MgNiCr4O8 in F-43m, +3.6% biaxial strain in the (111) plane by DFT-PBEsol → lattice constant a 8.403 angstrom, density ρ 4.704 g/cm³, mean nearest-neighbour distance 1.980 angstrom, minimum first-shell distance around O 1.946 angstrom, longest O–neighbour distance in the first coordination sphere 2.029 angstrom, ε_⊥ (normal to the (111) plane) -3.247 %
1T-vanadium ditelluride by PBE+D3(BJ) → lattice constant a 3.571 angstrom, c 6.329 angstrom, density ρ 7.274 g/cm³, mean nearest-neighbour distance 2.673 angstrom, minimum first-shell distance around Te 2.673 angstrom, longest Te–neighbour distance in the first coordination sphere 2.673 angstrom; vs observed: a = 3.689, c = 6.405 Å (CdI2 type)
monoclinic ordered Ga₁.₅Al₀.₅O₃ in Cm, +1% isotropic strain within the (100) plane by DFT-PBE → lattice constant a 12.19 angstrom, b lattice parameter 3.070 angstrom, c 5.897 angstrom, density ρ 5.159 g/cm³, mean nearest-neighbour distance 1.881 angstrom, minimum first-shell distance around O 1.861 angstrom
hexagonal Ni₃Tl₂Ga in P6₃/mmc by DFT-PBE → lattice constant a 5.294 angstrom, c 7.761 angstrom
rhombohedral Co₂AgCu₂ in R-3m, +1.2% isotropic strain within the (0001) plane by DFT-PBE → lattice constant a 2.663 angstrom, c 31.82 angstrom, density ρ 8.992 g/cm³, mean nearest-neighbour distance 2.524 angstrom, minimum first-shell distance around Cu 2.561 angstrom, longest Cu–neighbour distance in the first coordination sphere 2.786 angstrom
trigonal ordered WSe₀.₅Te₁.₅ in P3m1, +1.2% uniaxial deformation along [11-20] by rev-vdW-DF2 → lattice constant a 3.490 angstrom, c 13.83 angstrom, density ρ 9.370 g/cm³, mean nearest-neighbour distance 2.679 angstrom, minimum first-shell distance around Se 2.572 angstrom, longest Se–neighbour distance in the first coordination sphere 2.581 angstrom
orthorhombic Sn₂AsF in Pmn2₁ by rev-vdW-DF2 → lattice constant a 3.991 angstrom, b lattice parameter 9.819 angstrom, c 5.190 angstrom, density ρ 5.410 g/cm³, mean nearest-neighbour distance 2.510 angstrom, minimum first-shell distance around As 2.679 angstrom
rhombohedral germanium dioxide (GeO₂) in R32 by DFT-PBE → lattice constant a 8.508 angstrom, c 8.379 angstrom, density ρ 2.977 g/cm³, mean nearest-neighbour distance 1.761 angstrom; vs observed: GeO2 (amorphous): density 3.6 g/cm³
rhombohedral Ge₂BiSbSe₅ in R3m, -1% isotropic strain within the (0001) plane by rev-vdW-DF2 → lattice constant a 3.974 angstrom, c 51.29 angstrom, density ρ 6.185 g/cm³, mean nearest-neighbour distance 2.760 angstrom, minimum first-shell distance around Sb 2.824 angstrom, longest Sb–neighbour distance in the first coordination sphere 2.958 angstrom
trigonal Hf₂W₂AlC₃ in P-3m1 by DFT-r2SCAN → lattice constant a 3.201 angstrom, c 23.83 angstrom, density ρ 12.37 g/cm³, mean nearest-neighbour distance 2.272 angstrom, minimum first-shell distance around C 2.100 angstrom, longest C–neighbour distance in the first coordination sphere 2.335 angstrom
hexagonal Laves phase NbFe₂ by DFT-PBE → lattice constant a 4.793 angstrom, c 7.834 angstrom, density ρ 8.718 g/cm³, mean nearest-neighbour distance 2.525 angstrom, minimum first-shell distance around Nb 2.809 angstrom, longest Nb–neighbour distance in the first coordination sphere 2.938 angstrom; vs observed: a = 4.838, c = 7.889 Å (MgZn2 type (C14))
trigonal Ti₄In₂BO in P-3m1 by DFT-PBEsol → lattice constant a 3.168 angstrom, c 13.80 angstrom, density ρ 6.202 g/cm³, mean nearest-neighbour distance 2.340 angstrom
monoclinic Ca₂FeMoO₆ in P2₁/c, +1.5% isotropic strain within the (010) plane by DFT-PBEsol (remark: doubtful) → lattice constant a 5.372 angstrom, b lattice parameter 5.295 angstrom, c 9.315 angstrom, density ρ 5.015 g/cm³, mean nearest-neighbour distance 2.012 angstrom, minimum first-shell distance around O 1.916 angstrom; vs observed: Ca2FeMoO6 (P21/c): b = 5.522 Å (295 K, powder diffraction, on the paper's own axes)
monoclinic InGa₃Al₂N₆ in Cm by DFT-PBEsol → lattice constant a 11.82 angstrom, b lattice parameter 3.209 angstrom, c 7.655 angstrom, density ρ 5.470 g/cm³, mean nearest-neighbour distance 1.932 angstrom, ∠(a, c) of the conventional cell 105.1 degrees
orthorhombic SnGeSi₂O₈ in Imm2, -1% isotropic strain within the (010) plane by DFT-PBEsol → lattice constant a 6.103 angstrom, b lattice parameter 6.337 angstrom, c 5.691 angstrom, density ρ 5.666 g/cm³, mean nearest-neighbour distance 1.793 angstrom, minimum first-shell distance around O 1.736 angstrom
Co3Sn2S2 in R-3m, -1% biaxial strain in the (11-20) plane by DFT-PBEsol → lattice constant a 5.267 angstrom, c 12.84 angstrom, density ρ 7.654 g/cm³, mean nearest-neighbour distance 2.276 angstrom, minimum first-shell distance around S 2.134 angstrom, longest S–neighbour distance in the first coordination sphere 2.139 angstrom; vs observed: unstrained Co3Sn2S2 (rhombohedral, R-3m): a = 5.369 Å (300 K), density 7.29 g/cm³ (123 K, calculated from X-ray cell)